First-principles data

r2SCAN+U predicts that Cs2F6FeLi in Pnnm (remark: the magnetic order is undecided) has a net magnetization of 0.00 μB per atom.
r2SCAN+rVV10 gives BrI2V in C2/m a volume per atom of 33.0 A^3/atom.
r2SCAN gives AgAs2CrK4 in Imm2 a theoretical density of 3.22 g/cm^3 and an energy of cohesion of 2.34 eV per atom.
HSEsol gives AlCuN3P in C222_1 a volume per atom of 9.6 A^3/atom.
r2SCAN+rVV10 predicts that gamma-MnS in P63mc has a site magnetic moment (max.) of 4.11 μ_B, a saturation magnetisation μ_0M_s of 0.00 T and an energy gain of the FM state over the most stable alternative spin configuration of -188 meV per magnetic atom. Experiment gives it an ordered moment of 5 μB (wurtzite, for Mn).
r2SCAN gives La2PbPt2 in P4/mbm a theoretical band gap of 0.00 eV.
HSE06 predicts that O3TaTl in I4_1md has a theoretical band gap of 1.38 eV.
r2SCAN+D4, quasi-harmonic to first order predicts that cadmium dihydroxide in Pmn2_1 has a r²SCAN orientation-averaged coefficient of linear thermal expansion at 300 K of 15.5 ×10⁻⁶ K⁻¹, a r2SCAN average linear TEC in the range 300–1000 K of 17.8 ×10⁻⁶ K⁻¹, a r2SCAN-calculated mean Grüneisen constant at 300 K of 1.08 and a r2SCAN thermal pressure coefficient at 300 K of 2.87 MPa/K.
r2SCAN gives CCo4 in Pm-3m a theoretical density of 8.07 g/cm^3 and an energy of cohesion of 5.02 eV per atom.
r2SCAN+U predicts that FeLa2NaO6 in P2_1/c has a theoretical density of 6.00 g/cm^3 and a ΔE vs. competing phases of 6 meV/atom.
r2SCAN predicts that hexagonal FeGe in P6/mmm has a volume per atom of 14.7 A^3/atom. In experiments on FeGe (P213), the volume is 12.89 Å³/atom (diffraction).
r2SCAN+U gives F6MnPu in Fm-3m a formation enthalpy of -3.50 eV per atom.
r2SCAN gives B12Ca3Si2 in Cmmm a theoretical density of 2.55 g/cm^3, a ΔE vs. competing phases of 6 meV/atom, an energy of cohesion of 5.75 eV per atom and a N(E_F) of 0.10 per eV per atom.
r2SCAN predicts that GePd2Sr in R-3m has a theoretical band gap of 0.00 eV.
HSE06 predicts that NiP2PdS2 in P2_1 has a theoretical band gap of 1.55 eV.
r2SCAN+rVV10 predicts that barium titanium oxide in C222_1 has a volume per atom of 13.5 A^3/atom. Experiment gives BaTiO3 (R3m) a volume of 12.83 Å³/atom (diffraction).
r2SCAN gives chalcopyrite NaPN2 in I-42d a theoretical E_g^dir of 5.43 eV.
r2SCAN+D4 gives B2 germanium(II) telluride a theoretical density of 6.74 g/cm^3 and a N(E_F) of 0.67 per eV per atom. In the lab, GeTe (rhombohedral, low-temperature, R3m) shows a density of 6.29 g/cm³ (x-ray density).
r2SCAN gives NbSe4Tl3 in I-43m a volume per atom of 31.5 A^3/atom.
PBEsol gives BaLi2Mg2Te4 in C222 a formation enthalpy of -1.05 eV per atom.
PBEsol predicts that As6Ga3Rb2Zn3 in R32 has a volume per atom of 24.4 A^3/atom.
r2SCAN+rVV10 gives Sn2C8(P2O7) in R-3 a formation enthalpy of -1.16 eV per atom.
r2SCAN gives Mg2BN2Cl in Imm2 a formation enthalpy of -1.34 eV per atom.
r2SCAN predicts that ClF3Ge in R3m has a r2SCAN electronic dielectric constant of 1.93.
r2SCAN+rVV10 gives Cs3F4S2Sb in P3m1 a theoretical density of 4.01 g/cm^3 and an energy of cohesion of 3.62 eV per atom.
rev-vdW-DF2 predicts that (C2N4Cl2)(Cl2) in P-1 has a formation enthalpy of 0.22 eV per atom.
HSE06 predicts that WTe2 in R-3m has a theoretical E_g^dir of 1.41 eV.
r2SCAN gives CeIrLiSi2 in P4/nmm a net magnetization of 0.00 μB per atom.
PBE gives HINa2O in I4/mmm a net magnetization of 0.00 μB per atom.
r2SCAN+rVV10 predicts that AuBr3Rb in I4/mmm has a theoretical density of 5.35 g/cm^3, a ΔE vs. competing phases of -5 meV/atom and an energy of cohesion of 2.75 eV per atom.
r2SCAN+U predicts that Cs2CoPdF6 in P4/mmm has a net magnetization of 0.00 μB per atom.
r2SCAN predicts that Pb4Pt in P4/nbm has a theoretical density of 12.33 g/cm^3, a ΔE vs. competing phases of -34 meV/atom, an energy of cohesion of 3.56 eV per atom and a N(E_F) of 0.47 per eV per atom.